Simulation summary

crystal; symmetry; system; functional; remark; result; experiment
Hf2 Rh3 Y1; P4/mmm, No. 123; (101) surface, 9.2 Å film; PBEsol; -; E_surf 2.09 J/m2; -
FeCo3Rh4As8; Cm; -; LDA; doubtful: it includes the strain energy of another functional's geometry; mixing energy relative to CoRhAs2 and FeRhAs2 in the Pmn21 structure -3.110 meV atom⁻¹; -
H5 Ni1 Sr2; I4mm, No. 107; neutral native strontium interstitial (Sr_i), 32-atom cell; PBEsol; -; "electronic density of states near the Fermi level (within about 0.4 eV) 0.221 states/eV per atom; spin polarization around the Fermi energy -4.85 %; largest on-site spin moment 0.286 μB"; -
Ba1 O3 Sn1; R-3c, No. 167; -; PBEsol; -; volume per atom 14.1 Å3/atom; Ba1 O3 Sn1 (Pm-3m): volume = 13.87 Å³/atom (diffraction)
ordered In0.5Al0.5Se; Cc, No. 9; sulfur substituting for selenium (SSe) (site 2 of 2), 1 in 16; HSE06; -; "calculated largest gap near E_F 1.180 eV; calculated electronic gap between occupied and empty levels 1.180 eV"; -
Cu1 Fe3 Sc2; P6_3/mmc, No. 194; (10-10) surface, 4.2 Å film; r2SCAN+rVV10; -; net spin moment 1.13 μB/atom; -
Pd3 S2 Te1; R32, No. 155; -; r2SCAN; -; ΔE_f -0.26 eV/atom; -
Co1 Mo6 Ti1; C2/m, No. 12; -; PBEsol; -; "electronic density of states near the Fermi level (within about 0.4 eV) 0.918 states/eV per atom; spin polarization around the Fermi energy -3.64 %; largest on-site spin moment 1.334 μB"; -